Computed values

We ran DFT-PBEsol on ZrPdCuTl (space group F-43m) (keeping the ZrPdAuTl lattice) and found that its DOS within ~0.2 eV of EF is 0.419 states/eV per atom and its average vF is 4.861 10⁵ m/s. We ran DFT-r2SCAN on PtCoO2 (space group R-3m) (-3% strain applied along the [1-100] axis) and found that its DOS within ~0.2 eV of EF is 0.123 states/eV per atom, its energy difference ΔE with respect to the unstrained lattice is 8.698 meV atom⁻¹ and its uniaxial stress (tension positive) is -9.396 GPa. We ran DFT-PBEsol on CrFe5Tl2 (space group I4/mmm) (remark: doubtful) and found that its cell parameter along the c axis is 11.70 Å. When Cu9In2Ge (space group I4/mmm) (I4/mmm-type order, 67% pairs of dissimilar atoms) is calculated with SG4 (remark: doubtful), the DOS within ~0.4 eV of EF is 0.283 states/eV per atom. When Nb8Ru (space group I4/mmm) is calculated with DFT-PBEsol, the formation energy is -0.1 eV/atom. We ran DFT-HSE06 on Ruddlesden-Popper Ba2ZrO4 (space group I4/mmm) (+1.5% shear strain between [001] and [100]) (remark: doubtful) and found that its electron effective mass m* is 0.53 m_0. When Mg2CdSnSe4 (space group Pmm2) is calculated with DFT-PBEsol, the formation energy is -0.8 eV/atom. When HfSbS4 (space group C2/m) is calculated with vdW-DF2, the formation energy is -1.0 eV/atom. When BiV2F9 (space group P321) is calculated with PET-OMat-S (machine-learned potential) (remark: doubtful: it relaxed to a cell whose proportions differ from the given one's by over 8%), the elastic constant C11 is 17.47 GPa, the elastic constant C12 is -20.87 GPa, the elastic constant C13 is 7.12 GPa, the elastic constant C33 is 61.21 GPa and the elastic constant C44 is 38.12 GPa. We ran PET-OMat-S (machine-learned potential) on Al2SiO5 (space group Pnnm) (under 8 GPa pressure) and found that its atomic volume is 10 Å^3/atom. When Al2SiO5 (Pnnm) at ambient pressure is measured, the volume is 10.69 Å³/atom (diffraction). We ran vdW-DF on KRuO3 (space group P21/c) (biaxial ε∥ = +1%, (001) plane) (remark: doubtful: the k-mesh, or the interpolation on it, may be too coarse) and found that its largest local magnetic moment (spin contribution) is 0.149 μB. We ran DFT-PBEsol on Ti2ZrCo3 (space group P4/mmm) (keeping the Hf2ZrCo3 lattice) (remark: doubtful) and found that its magnetization M is 0.4 μB per atom. When Ru11Si5 (space group Pm-3m) is calculated with DFT-PBEsol, the formation energy is -0.2 eV/atom. When Nb3VRh4 (space group I4/mmm) is calculated with DFT-HSE06, the DOS within ~0.2 eV of EF is 0.709 states/eV per atom. When Cs2PdH6 (space group Fm-3m) (on the lattice of Rb2PdH6) is calculated with DFT-PBEsol, the bulk modulus is 25 GPa. We ran DFT-r2SCAN on ordered Hg0.2Cd0.8S (space group I-4) and found that its reciprocal of the direction-averaged inverse hole effective mass is 0.294 m_0.